Hg3Zn3Se4Te2 [Cm], at 2 GPa / PET-OMat-S+D3(BJ) (machine-learned potential) / volume: 26.8 Å³ per atom
hcp cobalt metal, uniaxially strained by +1% along [11̄00] / DFT (r2SCAN) / density of states within about 0.2 eV of the Fermi level: 0.773 states/eV per atom / spin polarisation near the Fermi level: -67.92 % / largest spin moment on one atom: 1.828 μB / energy relative to the unstrained cell: 0.686 meV/atom / uniaxial stress, positive in tension: 2.122 GPa [measured: unstrained Co (P63/mmc): ordered moment = 1.71 μB (powder, for Co)]
wurtzite-derived Mg₂PN₃ / PET-MAD-S 1.6 (machine-learned potential) / formation energy: -1.16 eV per atom
CsNaSn2Cl6 [R3] / DFT (r2SCAN) / mean electron effective mass: 1.10 electron masses